DFT results

B2 CoFe (Pm-3m), (110) face, 4.0 Å slab
functional: PBEsol
electron work function: 4.89 eV

TiNbO$_4$ (I-4m2)
functional: PBE
net magnetic moment μ: 0.10 μB per atom

GaS (P-6m2), sheet, 4 layers
functional: PBE+D4
VBM depth below vacuum: 5.70 eV
experiment: GaS (P63/mmc): ionisation energy 6.5 eV (ultraviolet photoemission in ultrahigh vacuum)

ScHfRu2 (P4/mmm), (110) surface, 6.8 Å film
functional: PET-OMAD-S (machine-learned potential)
surface energy: 2.31 J m⁻²

tellurantimony (antimony tritelluride), neutral Sb on the Te site (6-fold site), 35-atom simulation cell, +2% equibiaxial strain parallel to (0001)
functional: PBE+D3(BJ)
mean outward displacement of first-shell atoms from the defect site: -0.070 Å
largest displacement of a host atom: 0.072 Å

ordered SnS$_{0.5}$Se$_{1.5}$ (Pc)
functional: HSE06@PBE
calculated energy band gap: 1.39 eV

NaScPd2 (P4/mmm), (110) surface, 4.6 Å film
functional: PET-OMAD-S (machine-learned potential)
surface energy: 0.85 J m⁻²

ordered InAl$_{0.5}$Ga$_{0.5}$O$_3$ (R3)
functional: MACE-MPA-0+D3(BJ) (machine-learned potential)
Hill shear modulus: 73.93 GPa
E$_{VRH}$: 191.2 GPa
C11: 326.2 GPa
C12: 136.6 GPa
C13: 74.37 GPa
C33: 215.7 GPa

ordered VCoSn$_{0.25}$Si$_{0.75}$ (P-43m)
functional: PET-OMat-S (machine-learned potential)
V/N: 14.0 Å³ per atom

Cd2ZnTe3 (Imm2), (010) surface, 6.7 Å film
functional: optB88-vdW
remark: doubtful: it includes the strain energy of another functional's geometry
surface energy: 0.37 J m⁻²

YSc$_3$In$_4$Al$_4$N$_{12}$ (P3m1)
functional: PBEsol
polycrystalline shear wave velocity: 4.388 km s⁻¹
elastic-constant Debye temperature T$_D$: 653.8 K

MoCo$_2$B$_4$ (Immm), (001) face, 18.5 Å slab
functional: LDA
calculated energy band gap: 0.00 eV